Computed values

Within HISS, SnZn2Cs4Si (space group Amm2) is found to have a calculated electronic band gap of 0.95 eV. Within MACE-MPA-0 (machine-learned potential), Ag2Y3Lu (space group P4/mmm) (remark: without LO-TO splitting) is found to have an ω_max(Γ) of 118 1/cm. Ag2CuCoBa4N2 (space group I4/mmm) was studied in LDA, where its calculated electronic band gap equals 0.00 eV. As measured, Cu3Se2 (P-421m) has a formation enthalpy of -96.8 kJ/mol (298 K). Cu3Se2 (space group R32) was studied in r²SCAN, where its ΔH_f equals -0.15 eV atom⁻¹. AgYSSe (space group Cmm2) was studied in GGA-PBEsol, where its wavenumber of the lowest-lying optical phonon at the Brillouin zone centre (negative if imaginary) equals 42.25 1/cm. LiScAgAl (space group F-43m) was studied in r²SCAN (remark: without LO-TO splitting), where its ω_max(Γ) equals 379 1/cm. As measured, CoFe0.5Al0.5 (Pm-3m) has an ordered moment of 2.68 μB (film, 10 nm, for Fe, 300 K, XMCD sum rules). Within LDA, Co2FeAl (space group Fm-3m) (-3.6% uniaxial strain along [001]) is found to have an electronic DOS in a window of about ±0.2 eV centered on the Fermi energy of 0.608 states/eV per atom, a ⟨v_F⟩ of 3.188 10⁵ m/s, a spin polarisation of the electronic states near the Fermi level of -30.06 %, a maximum local spin moment of 2.526 Bohr magnetons, an elastic strain energy of 8.533 meV/atom and a stress along the uniaxial loading direction (positive for tension) of -6.842 GPa. SnMgPb2Te4 (space group P4mm) was studied in GGA-PBEsol (remark: without LO-TO splitting), where its ω_max(Γ) equals 194 1/cm. ordered Ga0.5Al0.5P (space group R3m) (-0.75% biaxial strain in the (0001) plane) was studied in N12, where its wavenumber of the lowest-lying optical phonon at the Brillouin zone centre (negative if imaginary) equals 85.77 1/cm. Within SOGGA, vanadium(IV) telluride (VTe2) (space group P-6m2) (+2% biaxial strain in the (0001) plane, other dimensions held) is found to have a net spin moment of 0.31 Bohr magnetons per atom. W2Ti3 (space group R-3m) was studied in HSE, where its electronic DOS in a window of about ±0.2 eV centered on the Fermi energy equals 0.596 states/eV per atom. InTlCl4Br2 (space group P1) was studied in r2SCAN+D3(BJ), where its ΔH_f equals -1.13 eV atom⁻¹. Within HSE, Cs2Al2As2S (space group C2/m) (at 6 GPa) is found to have a volume of 25.6 Å^3/atom. As measured, MgZn3O4 (alloy, P63mc) has a band gap of 3.83 eV (film, optical absorption). Within PBE0, MgZn3O4 (space group P3m1) is found to have a calculated electronic band gap of 3.62 eV. Experimentally, TiNi2In (Fm-3m) has a formation enthalpy of -114 kJ/mol (298 K, direct reaction calorimetry). Within r2SCAN+rVV10, TiNi2In (space group Fm-3m) is found to have a ΔH_f of -0.39 eV atom⁻¹. Within SCAN+rVV10, VReS3Te (space group P3m1) is found to have an electronic DOS in a window of about ±0.2 eV centered on the Fermi energy of 0.446 states/eV per atom, a spin polarisation of the electronic states near the Fermi level of -19.06 % and a maximum local spin moment of 0.924 Bohr magnetons.